Computed values

r2SCAN+rVV10 run on nickel gallium antimonide Ni3Ga2Sb4 [No. 11] finished: cell volume per atom = 18.9 Å3/atom
r2SCAN run on gadolinium iridium oxide GdIrO3 [No. 62] finished: net spin moment = 0.00 Bohr magnetons per atom
PBEsol run on MgCuZn3 [P1] finished: cell volume per atom = 14.5 Å3/atom
DD-r2SCANH with spin-orbit coupling run on SrHgSb2O7 [No. 74] finished: computed E_gap = 3.56 eV
HSE06 run on aluminum tantalum vanadium oxide Al6TaV3O16 [No. 2] finished: E (HSE06) = 332 GPa, shear modulus (HSE06) = 131 GPa, B0 = 239 GPa
r2SCAN+rVV10 run on CuMg2InSe4 [I-4] finished: ΔEf = -0.97 eV atom⁻¹
r2SCAN+rVV10 run on LaAgSb2O5 [No. 89] finished: computed E_gap = 0.93 eV
r2SCAN run on Mn-Al-Sn compound MnAl2Sn [No. 59] finished: ΔEf = -0.13 eV atom⁻¹
r2SCAN+DMFT at 600 K, paramagnetic run on silver copper fluoride AgCuF3 [No. 2] finished: largest instantaneous local magnetic moment along one axis from DMFT = 0.97 Bohr magnetons, largest long-time local moment (z component, paramagnetic DMFT) = 0.95 Bohr magnetons
PBEsol+DMFT at 600 K, paramagnetic run on nickel palladium telluride Ni2Pd5Te [No. 12], double counting: following, bands: pbesol, kelvin: 600 finished: energy gap from paramagnetic DMFT = 0.0 eV, DMFT mass renormalization = 5.60, electronic specific heat coefficient γ per formula unit from dynamical mean-field theory = 124.4 mJ/(mol K²), largest long-time local moment (z component, paramagnetic DMFT) = 0.81 Bohr magnetons, largest instantaneous local magnetic moment along one axis from DMFT = 1.09 Bohr magnetons
r2SCAN+rVV10 run on sodium lanthanum gold arsenide NaLaAu2As2 [No. 58] finished: ΔEf = -0.84 eV atom⁻¹
r2SCAN run on strontium magnesium zinc oxide Sr2MgZn2O5 [No. 12] finished: cell volume per atom = 12.6 Å3/atom
r2SCAN+U run on titanium niobium oxide Ti2NbO5 [No. 29] finished: calculated density = 4.92 g/cm³, formation energy with respect to competing phases = 51 meV/atom
HSE06 run on BN [F-43m] finished: computed min. direct gap = 10.61 eV; vs experimental value: BN (hexagonal (h-BN), P63/mmc): smallest direct gap 6.45 eV (film, doped, 300 K, photocurrent excitation spectroscopy)
r2SCAN run on TiVCrC [P4/nmm], (001) surface finished: work function Φ = 3.97 eV
HSE06 run on strontium zinc cobalt oxide Sr2ZnCoO4 [No. 152] finished: maximum local magnetic moment = 2.43 Bohr magnetons, magnetisation μ0M = 0.00 T, energy of the lowest non-ferromagnetic order relative to the ferromagnetic state = -2 meV per magnetic atom